formula; symmetry; functional; atomic volume [Å3/atom]; experiment
Pb₇Bi₄Se₁₃; C2/m; LDA; 27.6; volume 28.43 Å³/atom (100 K, diffraction)
Mg₆SnZnSe₈; C2/m; GGA-PBE; 21.6; -